Simulation summary

HISS run on PdFe₄Zr [F4̄3m, #216] finished: mean atomic volume = 14.6 Å^3/atom
GFN1-xTB (tight binding) run on In₃HfN₄ [Pm3̄m, #221], biaxial ε∥ = +0.8%, (110) plane finished: mean atomic volume = 14.7 Å^3/atom
SOGGA run on ordered SrMgAg₂Al₀.₅In₁.₅ [Cm, #8] finished: mean atomic volume = 23.4 Å^3/atom
HSE06 run on MnCdTe₂ [Pmm2, #25] (remark: not the ground state) finished: calculated bandgap = 1.59 eV; vs experiment: MnCdTe2 (alloy, F-43m): band gap 2.1 eV (293 K, optical absorption edge)
HSE12s run on Al₃Co₂Fe₄Si₃ [Imm2, #44] finished: calculated bandgap = 0.00 eV
GAM run on ZnSb₂ [Pna2₁, #33] finished: mean atomic volume = 34.3 Å^3/atom
r2SCAN run on ScInW2N6 [Pm], -2% biaxial strain in the (100) plane (remark: without LO-TO splitting) finished: maximum zone-center phonon frequency (no LO-TO splitting) = 989 1/cm
LDA run on AlIn₅N₃P₃ [P3m1, #156] finished: D(E) averaged from about 0.4 eV below to about 0.4 eV above EF = 0.069 states/eV per atom